Computed values

| Crystal | Symmetry | Case | Method | Remark | Result | observed |
|---|---|---|---|---|---|---|
| Au3Ag2 | P4/m | - | r²SCAN | - | formation energy -0.07 eV per atom | - |
| Ti3VMn4 | P4/mmm | neutral vanadium-on-Mn antisite defect (8-fold site), 32-atom supercell, elemental reference states | PBEsol | doubtful: the cells may be in different spin or electronic states, so their differences needn't come from the stated change | defect formation energy 1.04 eV | - |
| (010)-oriented LaAuS2 surface | C2/m | slab thickness = 9.2 Å | r2SCAN+D3(BJ) | - | theoretical bandgap 1.86 eV | - |
| Cs2NaLiGe2F12 | C2 | - | PET-MAD-S 1.6+D3(BJ) (machine-learned potential) | - | formation energy -3.00 eV per atom | - |
| (110)-oriented LaSc2Al3 surface | P4/mmm | slab thickness = 7.3 Å | HSE12s+SOC | - | electronic density of states near the Fermi level (within about 0.2 eV) 0.772 states/eV per atom | - |
| PbCdS2 | P1 | Al substituting for Cd (Al(Cd)) (site 3 of 3), 1 in every 6 substituted | PBEsol | - | substitution energy -0.24 eV | - |
| In3GaP3Sb | Amm2 | neutral Ga self-interstitial (Ga(i)), 32-atom supercell, elemental reference states | HSE06 | doubtful: it includes the strain energy of another functional's geometry | defect formation energy 2.73 eV | - |
| (100)-oriented NaLiTe surface | P4/nmm | slab thickness = 9.0 Å | HSE06 | - | average distance from each atom to its closest neighbor 2.802 angstrom; slab thickness between the outermost nuclei 6.578 angstrom; minimum nearest-neighbour distance 2.624 angstrom | - |
| TaAu5 | Amm2 | - | EAM (force field) | without LO-TO splitting | maximum zone-center phonon frequency (no LO-TO splitting) 118 1/cm | - |
| (311)-oriented K2Pt surface | Fm-3m | slab thickness = 11.3 Å | HSE06 | - | theoretical bandgap 1.38 eV | - |
| TaSe2 | R-3m | - | r2SCAN+D3(BJ) | - | cell parameter a 3.479 angstrom; lattice parameter c 19.22 angstrom; density 8.381 g/cm^3; average distance from each atom to its closest neighbor 2.590 angstrom; average spacing between neighboring layers 6.406 angstrom | a = 3.428, c = 19.1 Å (3R, phase reported at Ta excess x 0.03-0.25), density 8.593 g/cm³ (CdCl2 type, powder, X-ray density) |
| MoTe2 | P-6m2 | 2D slab, N = 4 layers | r2SCAN+rVV10 | - | electron affinity (EA) 3.97 eV | MoTe2 (P63/mmc): electron affinity 4.14 eV (film, 5.6 nm, UPS valence edge combined with the Tauc gap) |
| Sr2Ag | Pnma | - | PBEsol | - | mean atomic volume 36.2 Å³/atom | - |
| In6P2As3Sb | P2/m | (110) surface, 3.4 Å film | r²SCAN | - | γ_surf 0.67 J/m^2 | - |
| Ag5Al6 | C2/m | - | PET-OMat-S (machine-learned potential) | - | lowest Γ-point phonon frequency excluding acoustic modes (imaginary reported as negative) 41.05 1/cm | - |
| (100)-oriented BeTl2SiTe4 surface | I-42m | slab thickness = 4.2 Å | r²SCAN | - | theoretical bandgap 0.78 eV | - |